PtIrGeSi (Pm), -1.5% biaxial strain in the (010) plane; r2SCAN+rVV10; density of states within about 0.2 eV of the Fermi level 0.138 states/eV per atom
CaZn2O3 (P3m1), at 3 GPa; GW (G₀W₀@PBE); theoretical smallest direct gap 2.426 eV
HfAu4 (I4/m); DFT (LDA) (remark: doubtful: it includes the strain energy of another functional's geometry); energy of formation -0.4 eV per atom
IrB (Cmcm); DFT-r2SCAN; density of states within about 0.2 eV of the Fermi level 0.112 states/eV per atom
Nb5Au2 (I4/mmm); PET-OMat-S (machine-learned potential); lowest optical phonon at the zone centre (negative if imaginary) 35.54 cm⁻¹
SrCaSn2O6 (P4/mmm); G0W0+BSE; reflectance at 589 nm 10.84 %; refractive index at 589 nm 1.981
CuMoO4 (C2/c); TPSS; largest spin moment on one atom 0.607 μB
AgCu (P4/mmm); DFT-r2SCAN; elastic constant C13 112.7 GPa; elastic constant C33 140.8 GPa; elastic constant C44 60.09 GPa; Poisson's ratio (Hill average) 0.362; longitudinal speed of sound in a polycrystal 4.245 km/s; transverse speed of sound in a polycrystal 1.974 km/s
N2O (Pnma), under +3.38% shear between [001] and [100]; HSE06+D3; theoretical band gap 7.6 eV
TaCoNi2Al4 (P4/mmm); DFT-PBEsol; density of states within about 0.2 eV of the Fermi level 0.426 states/eV per atom; spin polarisation near the Fermi level 0.12 %; largest spin moment on one atom 0.792 μB
B5AlN4P2 (R3), under biaxial strain of -0.5% in the (0001) plane; DFT-PBEsol; volume 9 Å³ per atom
Au3SiTe4 (I-42m); DFT-r2SCAN (remark: doubtful: it includes the strain energy of another functional's geometry); energy of formation 0.0 eV per atom
PbTe (Pm-3m), at 3 GPa; DFT-PBEsol; volume 28 Å³ per atom [expt.: PbTe (Fm-3m) at ambient pressure: volume = 33.61 Å³/atom (298 K, diffraction)]
Au4Ag2Cd3 (C2/m); DFT-HSE06; volume 19 Å³ per atom
1T-PtS2 (P-3m1), +1.12% shear strain between [1-100] and [0001]; DD-PBE0; theoretical band gap 1.0 eV [expt.: unstrained PtS2 (P-3m1): band gap = 0.95 eV]
NaCuIn2Se4 (Ama2); vdW-DF-C09; volume 27 Å³ per atom
zircon LuVO4, biaxially strained by +3% in the (001) plane, cell otherwise fixed; DFT-HSE06; mean electron mass 1.14 electron masses
V3MoCo3Al (P-6m2); PET-OMat-S (machine-learned potential); lowest optical phonon at the zone centre (negative if imaginary) -34.84 cm⁻¹
BaSrHfS4 (Cmmm), under biaxial strain of +0.5% in the (001) plane; PET-MAD-S 1.6 (machine-learned potential); energy relative to the unstrained cell 0.451 meV/atom; mean in-plane stress, positive in tension 0.529 GPa
Ag4Mg5Tl (P4/mmm), under biaxial strain of +4.5% in the (001) plane; DFT-PBEsol; reflectance at 589 nm 85.04 %; refractive index at 589 nm 0.984; refractive index at 193 nm 0.525; extinction coefficient at 193 nm 1.368
ZrMoSe2Te2 (P-3m1); rev-vdW-DF2; volume 25 Å³ per atom
Cr3NbHf2N6 (P3m1); HSE03; largest spin moment on one atom 2.828 μB
Pb2Se3 (R-3c), under biaxial strain of +0.5% in the (0001) plane; vdW-DF; density of states within about 0.2 eV of the Fermi level 0.887 states/eV per atom
Ti2Co3Ni2Al3 (P4mm), ε_[100] = +1.5%, uniaxial; DFT-r2SCAN; theoretical band gap 0.0 eV
NiIn5 (I4/mcm), +0.75% biaxial strain in the (001) plane; DFT-PBEsol; density of states within about 0.4 eV of the Fermi level 0.351 states/eV per atom; energy relative to the unstrained cell 0.412 meV/atom; mean in-plane stress, positive in tension 0.363 GPa
Co2WGe2 (I4/mmm); DFT-PBEsol; elastic constant C33 320.3 GPa; elastic constant C44 33.76 GPa; Poisson's ratio (Hill average) 0.408
Al2ZnN (Cmcm); DFT-PBEsol; energy of formation -0.4 eV per atom
ZrPd5In (P4/mmm); DFT-PBEsol; volume 17 Å³ per atom
VS2H (R3m), ε_[1-100] = +1%, uniaxial; HSE06+D3; volume 13 Å³ per atom
MgCd2Te3 (Cc), ε_[010] = -0.5%, uniaxial; DFT-PBEsol; volume 34 Å³ per atom
Be8CoIrAl2 (P-4m2), at 6 GPa; DFT-r2SCAN; volume 9 Å³ per atom
ZnCdSi2As4 (I-4); DFT-HSE06; lowest optical phonon at the zone centre (negative if imaginary) 64.77 cm⁻¹